## LiSbClF5 [P1, No. 1]
r²SCAN+rVV10 results
volume: 15 Å³/atom

## intermetallic LiCa [Pm-3m, No. 221]
r2SCAN meta-GGA results
volume: 32 Å³/atom

## Cs3As5O9 [P31m]
r2SCAN meta-GGA results
volume: 23 Å³/atom
experiment: volume 21.95 Å³/atom (diffraction)

## sodium niobium oxide (NaNb3O3) [Pm-3m, No. 221]
r2SCAN meta-GGA results
volume: 12 Å³/atom

## zinc blende ZnPo
HSE06+D3 results
volume: 30 Å³/atom
experiment: volume 31.39 Å³/atom (diffraction)

## Li4Lu5Po8Te2 [P-3m1, No. 164]
r²SCAN+rVV10 results
volume: 30 Å³/atom

## tantalum niobium tungsten sulfide (TaNbW2S8) [Pmm2, No. 25]
r²SCAN+rVV10 results
volume: 19 Å³/atom

## ScAlCS [P63mc, No. 186]
r2SCAN meta-GGA results
volume: 15 Å³/atom